Simulation summary

B2 RhMn; r²SCAN; volume 14 Å³ per atom [measured: volume = 14.10 Å³/atom (diffraction)]